DFT results

## Al5PaRh(103) surface (space group P4/mmm, #123)
r²SCAN results
surface energy: 1.7 J m⁻²

## HfNZr (space group Cmmm, #65)
r²SCAN results
theoretical density: 9.97 g/cc
cohesive energy (E_coh): 6.98 eV/atom
electronic density of states at the Fermi level N(E_F): 0.407 per eV per atom

## MoN2Ti (space group Pmmn, #59)
HSE06 results
magnetic moment per atom: 0.0 μ_B/atom

## GaGe2La2 (space group C2/m, #12)
r²SCAN+rVV10 results
magnetic moment per atom: 0.0 μ_B/atom

## CPt2Y6 (space group P2_1/c, #14)
HSE06 results
volume per atom: 25 A^3/atom

## calcite-type BFeO3 (space group R-3c, #167)
r²SCAN results
incompressibility: 193 GPa
experimental value: bulk modulus = 223.5 GPa (trigonal, 298 K, adiabatic, Hill average of single-crystal stiffnesses, Brillouin scattering)

## C2Pr2Te (space group C2/c, #15)
r²SCAN results
volume per atom: 23 A^3/atom

## CdInSbSe (space group R3m)
r²SCAN+rVV10 results
magnetic moment per atom: 0.0 μ_B/atom

## AsInSeZn (space group Pmn2_1, #31)
r²SCAN results
shear modulus: 29 GPa
E: 74 GPa

## CuSb3 (space group R-3m, #166)
r²SCAN+rVV10 results
shear modulus: 29 GPa
E: 78 GPa

## CrO4Re (space group C2/m, #12)
r²SCAN+rVV10 results
highest magnetic moment on any atom: 2.25 μ_B
magnetization: 0.00 T
modulus of the electron spin polarization P(E_F): 0.00 %
lowest energy among non-FM spin configurations, referenced to FM: -53 meV per magnetic atom
experimental value: ordered moment = 1.91 μB (for Cr, 2 K, neutron powder diffraction)

## Au2GaAlO4 (space group P-3m1)
r²SCAN results
lattice thermal conductivity along the most conductive direction at 300 K (BTE, r2SCAN): 27.05 W/mK
κ_L(isotopically pure)/κ_L(natural) − 1 (r2SCAN, 300 K): 0.49 %

## chalcopyrite CdSiAs2 (space group I-42d), temperature: 600, bands: hse06, doping: 20
Boltzmann transport at a constant relaxation time (r²SCAN's bands fitted to HSE06's, with spin-orbit coupling) results
Seebeck coefficient at 600 K and a hole concentration of 10²⁰ cm⁻³ in the constant relaxation time approximation: 187 μV/K
hole conductivity effective mass m*_c (p = 10²⁰ cm⁻³, T = 600 K): 0.49 m_0
Fermi surface complexity factor at 600 K for a hole concentration of 10²⁰ cm⁻³: 2.6
p-type PF_max (600 K, τ = 10 fs): 35.7 μW/(cm K²)
(S²σ)_max for hole doping along the highest-PF axis (CRTA, τ = 10 fs, T = 600 K): 37.1 μW/(cm K²)
p-type power factor anisotropy at 600 K (best-axis peak over worst-axis value at the same doping): 1.1

## Ge2Pt (space group Pnnm, #58)
PBEsol results
volume per atom: 17 A^3/atom
experimental value: volume = 17.39 Å³/atom (diffraction)

## MgO5V2 (space group Cmcm, #63)
r²SCAN+U results
theoretical density: 3.39 g/cc
energy above the lowest-energy combination of other phases: 20 meV per atom

## Ca3Rh4Ga4 (space group I-43m)
PBEsol results
volume per atom: 20 A^3/atom